Simulation summary

La3MgSb5 (P63/mcm) | r2SCAN+rVV10 | D_calc 6.86 g/cm3 | signed distance to the hull of all other phases (positive above) 63 meV per atom | cohesive energy per atom 4.23 eV/atom | density of states at the Fermi energy 0.57 per eV per atom
Cs2NaSbCl6 double perovskite (Fm-3m) | the Bethe-Salpeter equation (on r2SCAN's bands) | total oscillator strength of the lowest bright exciton 2.79 per nm³ | exciton singlet–triplet splitting 1039.8 meV | polarization-maximized oscillator strength of the lowest bright excitonic transition 2.8 per nm³ | BSE binding energy of the lowest singlet exciton 0.859 eV | E(first bright exciton) − E(S_1) 0.000 meV | energy difference ΔE between the first non-dark singlet state and the lowest singlet state 0.000 meV
ThCoSi2 (Cmcm) | r²SCAN | D_calc 8.39 g/cm3 | signed distance to the hull of all other phases (positive above) -23 meV per atom | cohesive energy per atom 5.77 eV/atom | density of states at the Fermi energy 0.50 per eV per atom
CaPd2P2 (I4/mmm, tetragonal) | r2SCAN+rVV10, from the optical spectrum | plasma frequency of the Drude term 5.12 eV
CsTaTeO6 (P312, trigonal) | at 0 K, r2SCAN | largest clamped electro-optic coefficient 3.92 pm/V | highest ratio of constant-strain n³r to relative permittivity along the field 2.47 pm/V | constant-strain EO figure of merit n³r in the most favorable direction 25.1 pm/V
PuCr2B6 (Immm, orthorhombic) | PBEsol, at 300 K with vibrations | atomic volume at 300 K with phonon contributions (PBEsol) 8.94 Å³ per atom
Na2LuInO4 (C2/m, monoclinic) | r2SCAN+rVV10 | D_calc 6.60 g/cm3 | signed distance to the hull of all other phases (positive above) 21 meV per atom | cohesive energy per atom 5.11 eV/atom
P4O7S (P1, triclinic) | r2SCAN+rVV10 | D_calc 2.49 g/cm3 | cohesive energy per atom 4.81 eV/atom
SnIBr (Imma, orthorhombic) | r2SCAN+rVV10 | D_calc 4.70 g/cm3 | signed distance to the hull of all other phases (positive above) 68 meV per atom | cohesive energy per atom 2.75 eV/atom
Pb3UO6 (Pnma) | r²SCAN | average volume per atom 17.6 Å³ per atom [lab value: volume 17.39 Å³/atom (diffraction)]
Ba2CuO3 (Immm, orthorhombic) | r²SCAN | heat of formation -2.19 eV/atom
La2AlSi3 (Imm2, orthorhombic) | r²SCAN | electrical resistivity at 300 K 22.5 micro-ohm cm